First-principles data

Lu₂Y₂C₃ (Cmmm, no. 65) was studied in r2SCAN+rVV10 (remark: the magnetic order is undecided), where its net magnetic moment equals 0.12 μB per atom.
Within r2SCAN, PdAl₃ (Cmcm, no. 63) is found to have a net magnetic moment of 0.00 μB per atom.
Al₂SbAs (P6₃mc, no. 186) was studied in r2SCAN+rVV10, where its net magnetic moment equals 0.00 μB per atom.
Within r2SCAN, Y₃TaS₇ (P6₃mc, no. 186) is found to have a net magnetic moment of 0.00 μB per atom.
Within r2SCAN, Be₃AlN₃ (R3m, no. 160) is found to have a net magnetic moment of 0.00 μB per atom.
Within r2SCAN+rVV10, PbAu7TcSb7F48 (P1) (remark: the magnetic order is undecided) is found to have a net magnetic moment of 0.05 μB per atom.
Pa₃SbN₄ (P4/mmm, no. 123) was studied in r2SCAN, where its net magnetic moment equals 0.00 μB per atom.
Within HSE06, La4W6O23F (Pc) (remark: the magnetic order is undecided) is found to have a net magnetic moment of 0.03 μB per atom.
W₃ReGa₂C (Fd-3m, no. 227) was studied in PBEsol, where its net magnetic moment equals 0.00 μB per atom.
Mg₁₁GaSe₈S₄ (P1, no. 1) was studied in HSEsol, where its net magnetic moment equals 0.00 μB per atom.
Within r2SCAN+rVV10, Pb4TeBr6 (Imm2) is found to have a net magnetic moment of 0.00 μB per atom.
Within r2SCAN, PbNd₆Ge₂S₁₄ (P3, no. 143) (remark: 4f moments left out) is found to have a net magnetic moment of 0.00 μB per atom.
Within r2SCAN, Pd₅InTe₂ (I4/mmm, no. 139) is found to have a net magnetic moment of 0.00 μB per atom.
MnWSb7(BF4)7F36 (Cmm2) was studied in r2SCAN+rVV10 (remark: the magnetic order is undecided), where its net magnetic moment equals 0.06 μB per atom.
Within r2SCAN, MgAl2As2 (P63/mmc) is found to have a net magnetic moment of 0.00 μB per atom.
Within r2SCAN+U, Cu2O(SeO3) (P213) is found to have a net magnetic moment of 0.14 μB per atom. In the lab, it shows a net moment of 0.143 μB/atom (at 2 K, by SQUID magnetometry, on a single crystal).
Within r2SCAN, Sm₄LuAg₈In₃ (Pm-3m, no. 221) (remark: 4f moments left out) is found to have a net magnetic moment of 0.00 μB per atom.
Within r2SCAN, Fe₂₂GaB₆ (F-43m, no. 216) is found to have a net magnetic moment of 1.84 μB per atom.
Within r2SCAN, CsPt₂Ge (P6₃/mmc, no. 194) is found to have a net magnetic moment of 0.00 μB per atom.
Within r2SCANh, Ga₂₈As₆P₂₁N (R3, no. 146) is found to have a net magnetic moment of 0.00 μB per atom.
La₃Fe₂Sb₆ (P2₁/m, no. 11) was studied in r2SCAN, where its net magnetic moment equals 0.00 μB per atom.
Within r2SCAN+rVV10, Ca4MgTe5 (R-3m) is found to have a net magnetic moment of 0.00 μB per atom.
Sc9Co4Ga2Ge (P4/mmm) was studied in r2SCAN (remark: the magnetic order is undecided), where its net magnetic moment equals 0.29 μB per atom.
Within r2SCAN+rVV10, CdIn₃O₅F (I2₁2₁2₁, no. 24) is found to have a net magnetic moment of 0.00 μB per atom.